First-principles data

Calculations on Ge2SbBiTe5 (P3m1, No. 156) with SCAN yield a CBM effective mass of 0.10 m0.
Calculations on Zr2BaSrO6 (Pmm2, No. 25) with DFT-PBEsol yield a CBM effective mass of 0.57 m0.
Calculations on Pb2SnTiO6 (Pmm2) with PBE+U yield a CBM effective mass of 0.56 m0.
With WC, we obtain for AlInMgO4 (R3m, No. 160) a CBM effective mass of 0.30 m0.
Calculations on Al2GaInN4 (P3m1, No. 156) (-1% biaxial strain in the (11-20) plane) with DFT-PBE yield a CBM effective mass of 0.26 m0.
With DFT-PBE, we obtain for NbScO4 (P-4m2, No. 115) (remark: doubtful) a CBM effective mass of 0.64 m0.
Calculations on HfSi5N8 (I-4, No. 82) with GFN1-xTB (tight binding) yield a CBM effective mass of 4.35 m0.
Calculations on Ti2SrBaO6 (Cm, No. 8) (+1.8% shear strain between [100] and [010]) with DFT-PBE yield a CBM effective mass of 0.91 m0.
Calculations on Mg2SnPb2S5 (R3m, No. 160) with DFT (LDA) (remark: doubtful: the gap is so narrow that the bands may be inverted) yield a CBM effective mass of 0.29 m0.
With r²SCAN+rVV10, we obtain for Mo3WS4Se4 (P3m1, No. 156) (-1% biaxial strain in the (0001) plane) (remark: doubtful) a CBM effective mass of 0.62 m0.
With PBEsol+D3, we obtain for a nanosheet of GaTe (on the lattice of GaSe) a CBM effective mass of 0.27 m0.
With DFT-PBE, we obtain for NbTaAs2O10 (Pm, No. 6) a CBM effective mass of 0.91 m0.
Calculations on AlIn3Y2N6 (Cm, No. 8) with DFT-r2SCAN yield a CBM effective mass of 0.12 m0.
Calculations on Ba2TiSnO6 (P4/mmm) (at 6 GPa) with DFT-r2SCAN (remark: doubtful) yield a CBM effective mass of 0.72 m0.
With PBEsol+D3, we obtain for HgCdPCl (Pmm2, No. 25) a CBM effective mass of 0.17 m0.
With DFT-PBEsol, we obtain for rutile GeO2 (P42/mnm) (+1% uniaxial strain along [001]) a CBM effective mass of 0.23 m0.
Calculations on MoWO6 (P4cc, No. 103) with DFT-r2SCAN (remark: doubtful) yield a CBM effective mass of 0.29 m0.
Calculations on Sn2Pb3Se2Te3 (I4mm, No. 107) (+3% uniaxial strain along [110]) with DFT-PBEsol (remark: doubtful: the gap is so narrow that the bands may be inverted) yield a CBM effective mass of 0.32 m0.
Calculations on ZnGaInO4 (R3m, No. 160) with DFT-r2SCAN yield a CBM effective mass of 0.22 m0. In the lab, ZnGaInO4 (amorphous) shows an electron mass of 0.34 m_e.
Calculations on AlIn3O6 (R3, No. 146) with DFT-PBE yield a CBM effective mass of 0.18 m0.
With DFT-PBEsol, we obtain for CdSe (F-43m, No. 216) (on the lattice of CdS) a CBM effective mass of 0.07 m0. As measured, CdSe (F-43m) has an electron mass of 0.119 m_e (film, doped, 10.5 nm, 4.2 K, cyclotron resonance).
Calculations on W4Se7Te (P3m1, No. 156) (+3% biaxial strain in the (0001) plane, other dimensions held) with PBE+D3(BJ) yield a CBM effective mass of 0.45 m0.
With DFT-PBE, we obtain for Sn3Si5 (C2/c, No. 15) (-2.4% uniaxial strain along [100]) (remark: doubtful) a CBM effective mass of 0.14 m0.
Calculations on Ga3AlN4 (P-43m, No. 215) with DFT-PBEsol yield a CBM effective mass of 0.21 m0.
With DFT-PBEsol, we obtain for C3Si2 (R3m, No. 160) (+1% biaxial strain in the (0001) plane) a CBM effective mass of 0.41 m0.
Calculations on In2GaAl3P6 (P-4m2) with optB88-vdW (remark: doubtful) yield a CBM effective mass of 0.31 m0.
With PBE+D3, we obtain for a nanosheet of SnSSe a CBM effective mass of 0.34 m0.
With DFT-PBE, we obtain for delafossite AgTaN2 (R-3m) (+1% biaxial strain in the (11-20) plane, other dimensions held) (remark: doubtful) a CBM effective mass of 0.35 m0.
With revTPSS, we obtain for portlandite CaH2O2 a CBM effective mass of 0.47 m0.
Calculations on Sc2BeP2S (P-6m2, No. 187) (at 6 GPa) with DFT-r2SCAN yield a CBM effective mass of 0.55 m0.
Calculations on SnSiO4 (F-43m, No. 216) with AM05 yield a CBM effective mass of 0.48 m0.
Calculations on SnCa6O8 (Fm-3m, No. 225) with DFT-PBE yield a CBM effective mass of 0.42 m0.